With PBE, we obtain for Ga3PAs2 (space group P3m1) (on the lattice of In3PAs2) (remark: doubtful) an elastic constant C44 of 26.30 GPa, a Poisson's ratio (Hill average) of -0.019, a longitudinal speed of sound in a polycrystal of 3.760 km/s, a transverse speed of sound in a polycrystal of 2.683 km/s and an elastic Debye temperature of 283.0 K.
With SevenNet-l3i5 (machine-learned potential), we obtain for Co2Pd3Si10 (space group I4/mmm) (remark: doubtful: it relaxed to a cell whose proportions differ from the given one's by over 8%) an elastic constant C44 of 15.38 GPa.
Measurements on BP (F-43m) find a Poisson's ratio of 0.19, a Vickers hardness of 28 GPa (polycrystal, load 10 N, Vickers microhardness) and a Debye temperature of 985 K. With PET-MAD-S 1.6 (machine-learned potential), we obtain for wurtzite boron monophosphide (space group P63mc) an elastic constant C44 of 133.6 GPa, a Poisson's ratio (Hill average) of 0.142, a Vickers hardness (empirical estimate) of 23.90 GPa, a longitudinal speed of sound in a polycrystal of 11.32 km/s, a transverse speed of sound in a polycrystal of 7.311 km/s and an elastic Debye temperature of 1052 K.
With PET-MAD-S 1.6 (machine-learned potential), we obtain for ordered HfGe0.75Sn0.25 (space group R3m) (remark: doubtful: it relaxed to a cell whose proportions differ from the given one's by over 8%) an elastic constant C44 of 83.16 GPa, a Poisson's ratio (Hill average) of 0.343, a longitudinal speed of sound in a polycrystal of 3.923 km/s, a transverse speed of sound in a polycrystal of 1.919 km/s and an elastic Debye temperature of 233.5 K.
With GFN1-xTB (tight binding), we obtain for In2Ga5As7 (space group R3m) an elastic constant C44 of 20.67 GPa.
With PET-OMAD-S (machine-learned potential), we obtain for ordered Mg0.5Zn0.5Au3 (space group P4/mmm) an elastic constant C44 of 31.00 GPa, a Poisson's ratio (Hill average) of 0.411, a longitudinal speed of sound in a polycrystal of 3.291 km/s, a transverse speed of sound in a polycrystal of 1.279 km/s and an elastic Debye temperature of 169.8 K.
Calculations on BeZnS2 (space group R-3m) with SevenNet-0 (machine-learned potential) yield an elastic constant C44 of 14.67 GPa, a Poisson's ratio (Hill average) of 0.305, a longitudinal speed of sound in a polycrystal of 5.728 km/s, a transverse speed of sound in a polycrystal of 3.035 km/s and an elastic Debye temperature of 415.0 K.
With PET-OMat-S+D3(BJ) (machine-learned potential), we obtain for MoSeTe (space group P63mc) an elastic constant C44 of 21.80 GPa and a Poisson's ratio (Hill average) of 0.216.
Calculations on CaZrNP (space group R3m) with PET-OMAD-S (machine-learned potential) yield an elastic constant C44 of 89.53 GPa, a Poisson's ratio (Hill average) of 0.258, a longitudinal speed of sound in a polycrystal of 6.799 km/s, a transverse speed of sound in a polycrystal of 3.882 km/s and an elastic Debye temperature of 505.7 K.
Calculations on PbSiGe2 (space group P3m1) with PET-MAD-S 1.6 (machine-learned potential) yield an elastic constant C44 of 24.53 GPa.
With PET-MAD-S 1.6+D3(BJ) (machine-learned potential), we obtain for Cd2ZnCl6 (space group P-3m1) an elastic constant C44 of 7.05 GPa and a Poisson's ratio (Hill average) of 0.298.
With SevenNet-0 (machine-learned potential), we obtain for Ag2ZnPbS4 (space group I-42m) an elastic constant C44 of 9.76 GPa, a Poisson's ratio (Hill average) of 0.441, a longitudinal speed of sound in a polycrystal of 3.544 km/s, a transverse speed of sound in a polycrystal of 1.149 km/s and an elastic Debye temperature of 134.4 K.
With PET-OMat-S (machine-learned potential), we obtain for Ba2CaSi6 (space group P-3m1) an elastic constant C44 of 46.47 GPa, a Poisson's ratio (Hill average) of 0.240, a longitudinal speed of sound in a polycrystal of 5.138 km/s, a transverse speed of sound in a polycrystal of 3.005 km/s and an elastic Debye temperature of 342.9 K.
Calculations on TiW2NbCo8 (space group P3m1) with SevenNet-l3i5 (machine-learned potential) yield an elastic constant C44 of 54.85 GPa.
With MACE-MPA-0+D3(BJ) (machine-learned potential), we obtain for Na2Ba6TaBiO12 (space group R-3) an elastic constant C44 of 39.13 GPa.
Calculations on PtCoSi (space group F-43m) with r2SCAN yield an elastic constant C44 of 64.25 GPa, a Poisson's ratio (Hill average) of 0.332, a longitudinal speed of sound in a polycrystal of 5.381 km/s, a transverse speed of sound in a polycrystal of 2.701 km/s and an elastic Debye temperature of 377.9 K.
Calculations on CdZn3O4 (space group R3m) with MACE-MPA-0+D3(BJ) (machine-learned potential) yield an elastic constant C44 of 22.93 GPa, a Poisson's ratio (Hill average) of 0.383, a longitudinal speed of sound in a polycrystal of 5.218 km/s, a transverse speed of sound in a polycrystal of 2.271 km/s and an elastic Debye temperature of 323.5 K.
Calculations on ordered Sn0.4Si0.6C (space group R3m) with MACE-MPA-0 (machine-learned potential) yield an elastic constant C44 of 39.69 GPa, a Poisson's ratio (Hill average) of 0.260, a longitudinal speed of sound in a polycrystal of 6.122 km/s, a transverse speed of sound in a polycrystal of 3.485 km/s and an elastic Debye temperature of 484.5 K.
Calculations on TaNbN2 (space group P3m1) with SevenNet-0 (machine-learned potential) yield an elastic constant C44 of 27.42 GPa.
With GFN1-xTB (tight binding), we obtain for InGaAlP3 (space group P3m1) an elastic constant C44 of 29.09 GPa, a Poisson's ratio (Hill average) of 0.298, a Vickers hardness (empirical estimate) of 4.971 GPa, a longitudinal speed of sound in a polycrystal of 5.619 km/s, a transverse speed of sound in a polycrystal of 3.012 km/s and an elastic Debye temperature of 351.0 K.
With PET-OMAD-S (machine-learned potential), we obtain for CdHgSSe (space group P3m1) an elastic constant C44 of 11.45 GPa, a Poisson's ratio (Hill average) of 0.383, a longitudinal speed of sound in a polycrystal of 3.308 km/s, a transverse speed of sound in a polycrystal of 1.440 km/s and an elastic Debye temperature of 161.9 K.
With PET-MAD-S 1.6 (machine-learned potential), we obtain for Sn6GePb9 (space group R3m) an elastic constant C44 of 12.21 GPa, a Poisson's ratio (Hill average) of 0.328, a longitudinal speed of sound in a polycrystal of 2.762 km/s, a transverse speed of sound in a polycrystal of 1.399 km/s and an elastic Debye temperature of 138.9 K.
With r2SCAN, we obtain for cubic BaFeO3 (space group Pm-3m) an elastic constant C44 of 121.2 GPa, a largest spin moment on one atom of 3.455 μB, a Poisson's ratio (Hill average) of 0.248, a longitudinal speed of sound in a polycrystal of 6.647 km/s, a transverse speed of sound in a polycrystal of 3.845 km/s and an elastic Debye temperature of 551.4 K.
With MACE-MPA-0+D3(BJ) (machine-learned potential), we obtain for Ag2HgSiTe4 (space group I-42m) an elastic constant C44 of 15.09 GPa, a Poisson's ratio (Hill average) of 0.388, a longitudinal speed of sound in a polycrystal of 2.968 km/s, a transverse speed of sound in a polycrystal of 1.271 km/s and an elastic Debye temperature of 136.0 K.